Computed values

Q: What does r2SCAN+rVV10 give for AuAlI4Br2 (I4/mcm)?
A: The calculated Eg is 0.0 eV.

Task: estimate the r2SCAN, of the electrons alone, at long wavelengths result for CsRb2LuF6 (Fm-3m).
Answer: refractive index 1.411 and optical birefringence 0.000

Task: estimate the r2SCAN meta-GGA result for LuRuSi (Pnma).
Answer: magnetization M 0.0 μ_B/atom

Q: What does r2SCAN+rVV10 give for tellurium(IV) oxide (TeO2) (P3_121)?
A: The ΔHf is -1.1 eV/atom.
Experimentally, TeO2 (P43212) has a formation enthalpy of -322.7 kJ/mol (298.15 K).

Q: What does rev-vdW-DF2 give for NaH (P63/mmc)?
A: The cell volume per atom is 16 Å3/atom.
In experiments on NaH (Fm-3m), the volume is 14.53 Å³/atom (diffraction).

Q: What does r2SCAN meta-GGA give for KSr2Rh (P-3m1)?
A: The minimum plasma energy over polarizations is 2.84 eV, the planar-surface αs is 49 %, the Q_LSP (−ε′/ε″) at 633 nm is 0.40, the reflectance R at λ = 633 nm is 47 %, the visible light transmission (VLT) at 10 nm film thickness is 55 % and the polarised reflectance contrast ΔR at 633 nm is 1 points.

Q: What does r2SCAN+rVV10 give for Ca4SbCl5 (C2/m)?
A: The ΔHf is -2.4 eV/atom.

Task: estimate the r2SCAN+rVV10 result for Cs2HgSe2 (Pbam) (remark: without LO-TO splitting).
Answer: highest Γ-point phonon frequency 259 1/cm

Q: What does r2SCAN meta-GGA give for gold monochloride (AuCl) (Cmme)?
A: The electron effective mass for density of states calculations is 1.51 m₀, the m*e along the lightest axis is 0.67 m₀, the heaviest principal electron mass is 1.87 m₀, the splitting between the lowest and next conduction bands at the conduction band minimum is 1.28 eV, the hole DOS mass is 0.68 m₀ and the hole effective mass in the lightest direction is 0.41 m₀.

Task: estimate the r2SCAN with spin-orbit coupling result for HfTe (P-6m2).
Answer: r2SCAN mean spin splitting at EF 113 meV

Q: What does r2SCAN+rVV10 give for BiBrCl2 (Pnma)?
A: The maximum phonon frequency ω_max at the Gamma point (no NAC) is 278 1/cm, the frequency of the most intense Raman mode in the 120–400 cm⁻¹ range is 240 1/cm, the absolute Raman efficiency of the dominant line in the 120–400 cm⁻¹ window is 1944.9 10⁻⁹ per cm and steradian, the total Raman scattering efficiency in the 120–400 cm⁻¹ range (excluding LO modes) is 3940.6 10⁻⁹ per cm and steradian and the integrated intensity of the strongest Raman peak between 120 and 400 cm⁻¹ relative to the whole spectrum is 31 %.

Q: What does r2SCAN+rVV10 give for Pb2PoTe (R-3m)?
A: The magnetization M is 0.0 μ_B/atom.

Q: What does r2SCAN meta-GGA give for BeCN2 (Cmc2_1)?
A: The total (electronic + ionic) dielectric constant is 9.

Task: estimate the anisotropic Eliashberg theory in PBEsol result for ZrNb2MoN4 (P-6m2).
Answer: critical temperature within the anisotropic Migdal–Eliashberg formalism 0.9 K

Task: estimate the phonons alone in PBEsol, at 300 K result for Cu3In2Ga (P6/mmm).
Answer: 300 K mean free path of conduction electrons 13.9 nm

Q: What does Boltzmann equation in PET-MAD, on a structure that the potential relaxed and DFT didn't give for Ba2CaLaSb3 (P3c1) (temperature: 300)?
A: The average lattice thermal conductivity at room temperature from the Boltzmann transport equation with a machine-learned potential is 0.52 W/m·K, the phonon thermal conductivity in the direction of highest conductivity at room temperature from Boltzmann transport calculations with an ML potential is 0.80 W/m·K, the lowest directional lattice thermal conductivity at room temperature from the Boltzmann transport equation with a machine-learning interatomic potential is 0.38 W/m·K, the ratio of κL along the most conductive direction to that along the least conductive at room temperature (Boltzmann transport, ML interatomic potential) is 2.09, the κL,avg (300 K, isotopically pure, BTE, MLIP) is 0.52 W/m·K and the average phonon linewidth-to-frequency ratio at room temperature from the Boltzmann transport equation with a machine-learned interatomic potential is 2.4 %.

Q: What does r2SCAN+rVV10 give for B-tantalum(V) oxide?
A: The cell volume per atom is 12 Å3/atom.
Experiment gives Ta2O5 (Pmmm) a volume of 12.73 Å³/atom (diffraction).

Task: estimate the r2SCAN meta-GGA result for ThCoAl (P-62m).
Answer: intraband plasma energy at the r2SCAN level 3.26 eV, r2SCAN resistivity of a square wire of width 8 nm at room temperature 38.4 μΩ·cm, phonon contribution to the resistivity at 77 K (Ziman formula, r2SCAN meta-GGA) 9.48 μΩ·cm, temperature coefficient of the phonon-limited resistivity at room temperature 0.35 % per K, Drude relaxation time at room temperature (r2SCAN) 9.0 fs and r2SCAN electrical resistivity anisotropy ratio (max/min) 2.51

Task: estimate the r2SCAN meta-GGA result for cubic barium tin oxide (Pm-3m).
Answer: cell volume per atom 14 Å3/atom
In experiments on it, the volume is 13.87 Å³/atom (diffraction).

Q: What does DFT (PBEsol) give for CaMg2PdAg2 (P-3m1)?
A: The magnetization M is 0.0 μ_B/atom.

Task: estimate the PBEsol, harmonic result for HfBe2Ge2 (P-3m1) (element: Ge).
Answer: lowest non-acoustic phonon frequency at Γ using the PBEsol functional (negative values denote imaginary modes) 106 1/cm, PBEsol wavenumber of the highest mode at q = 0 with no LO-TO correction 555 1/cm, min ωph(q) over cell-doubling q (PBEsol, < 0 if imaginary) -35 1/cm, largest imaginary phonon frequency from PBEsol (shown as negative, 0 if none) -35 1/cm and maximum phonon frequency (PBEsol) 574 1/cm

Q: What does PBEsol, quasi-harmonic to first order give for BaRh4Sb12 (Im-3)?
A: The PBEsol coefficient of linear thermal expansion (CLTE) at room temperature, averaged over the three axes is 8.7 10⁻⁶/K, the average linear thermal expansion coefficient from 300 to 1000 K calculated with PBEsol is 9.1 10⁻⁶/K, the GGA-PBEsol mean Grüneisen coefficient at room temperature is 1.45 and the (∂P/∂T)_V at room temperature from PBEsol is 2.45 MPa/K.

Q: What does HSE06 hybrid DFT give for TlV3O8 (Pc)?
A: The calculated Eg is 2.9 eV.

Q: What does HSE06 hybrid DFT give for VO2(OH) (C2)?
A: The calculated minimum direct energy gap is 3.24 eV.

Task: estimate the HSE06 hybrid DFT result for cubic yttrium oxide fluoride (F-43m).
Answer: cell volume per atom 13 Å3/atom
Experimentally, YOF (R-3m) has a volume of 13.10 Å³/atom (diffraction).

Q: What does HSE06 hybrid DFT give for LiMn2CuAs2 (Ibam)?
A: The calculated minimum direct energy gap is 1.10 eV.

Task: estimate the r2SCAN meta-GGA result for WPdP8 (C2).
Answer: calculated Eg 0.0 eV

Q: What does r2SCAN meta-GGA give for Lu3Ru3GeAs2 (P-6)?
A: The magnetization M is 0.0 μ_B/atom.

Task: estimate the r2SCAN with independent particles and G0W0's gap, at 589 nm result for Hg3TiMoO2F8 (Pc) (gap: G0W0, wavelength: 589, thickness: 500).
Answer: refractive index at 589 nm (for photon energies below the direct gap) 1.92 and birefringence at 589 nm (if below the direct band gap) 0.376

Task: estimate the HSE06 hybrid DFT result for Ba3P4 (Fdd2).
Answer: calculated minimum direct energy gap 1.09 eV

Task: estimate the a calculation of effective masses (r2SCAN on HSE06's structure, without spin-orbit coupling) result for lead(II) tellurite (PbTeO3) (R3m).
Answer: average effective mass of holes with the r²SCAN functional 0.47 m₀, electron effective mass for density of states calculations 0.38 m₀, m*e along the lightest axis 0.36 m₀, heaviest principal electron mass 0.46 m₀, splitting between the lowest and next conduction bands at the conduction band minimum 0.41 eV and hole DOS mass 0.47 m₀

Task: estimate the r2SCAN meta-GGA result for ScTi3Fe8Si4 (Pm-3m).
Answer: hyperbolic window width ΔE 0.00 eV, C* value in CIELAB colour space 2, L* value 78, a* (CIE 1976 L*a*b*) 2, color coordinate b* -1 and minimum plasma energy over polarizations 1.98 eV